| Crystal | Space group | expt. | Functional | V/N [Å³/atom] |
|---|---|---|---|---|
| Mg2V2O7 | P-1 | volume = 12.13 Å³/atom (diffraction) | PBEsol | 12 |